First-principles data

- CsRbCd₂As₂ [P4mm]: r²SCAN bulk modulus K 22 GPa
- Ba₂AuP [I4/mmm]: GGA-PBEsol bulk modulus K 44 GPa
- BaYZn2Ge2 [P-3m1]: PET-OMat-S (machine-learned potential) bulk modulus K 53 GPa
- HfSeH2 [R-3m]: rVV10 bulk modulus K 57 GPa
- Hf₂CN₄ [P-3m1]: optB88-vdW bulk modulus K 175 GPa
- Mg5Pd4Ni [P4/mmm]: MACE-MPA-0 (machine-learned potential) (remark: doubtful: it relaxed to a cell whose proportions differ from the given one's by over 8%) bulk modulus K 87 GPa
- ScBiSe3 [R3m]: rVV10 bulk modulus K 38 GPa
- Ba3NiRu2Ir3Sb4As2 [C2]: PET-OMat-S (machine-learned potential) bulk modulus K 63 GPa
- Ba₇SrPd₂Au₆ [Fmm2]: MACE-MPA-0 (machine-learned potential) bulk modulus K 30 GPa
- TaNi₄Al₅ [P4/mmm]: PET-OMat-S (machine-learned potential) bulk modulus K 158 GPa
- La₄BiAsSe₂ [P2/m]: MACE-MPA-0 (machine-learned potential) bulk modulus K 59 GPa
- HfTiO₄ [I4₁md]: PBE0 bulk modulus K 230 GPa; vs observed: HfTiO4 (columbite-type (alpha-PbO2), disordered cations, Pbcn): bulk modulus 147 GPa (ceramic, 300 K, high-pressure x-ray diffraction)